DFT results

## GeSn5 [P3m1]
GFN1-xTB (tight binding) results
atomic volume: 32.3 Å³/atom

## Bi2O3 (bismuth oxide) [R-3c]
PBEsol results
remark: doubtful
lattice parameter c: 13.91 Å

## PtCo3Ge2Si2 [Pm], uniaxially strained by -2% along [001]
r2SCAN results
cell parameter a: 5.303 Å
b: 3.311 Å
lattice parameter c: 5.904 Å
calculated density: 9.185 g/cm³
mean nearest-neighbour (NN) spacing: 2.314 Å
shortest Co–neighbor distance in the first coordination shell: 2.222 Å

## Pt3IrAl4 intermetallic [R3], uniaxially strained by -2% along [0001]
revPBE results
D(E) averaged from about 0.2 eV below to about 0.2 eV above E_F: 0.428 states/eV per atom

## C15 ScIr2 [Fd-3m], +1.6% biaxial strain in the (110) plane
PBE results
atomic volume: 17.3 Å³/atom
measured: unstrained ScIr2 (Fd-3m): volume 16.53 Å³/atom (diffraction)

## In3GaSe2S2 [P3m1], -1.2% equibiaxial strain in (0001)
PBE+D3(BJ) results
electron effective mass: 0.13 m_e

## GaAl2NP2 [I-4m2]
PBE results
calculated density: 3.300 g/cm³
mean nearest-neighbour (NN) spacing: 2.177 Å
cell parameter a: 3.664 Å
lattice parameter c: 14.96 Å
mean distance between the gallium site and the 4 closest atoms: 2.324 Å

## PbSi9 [C2]
PW91 results
N(E_F): 0.331 states/eV per atom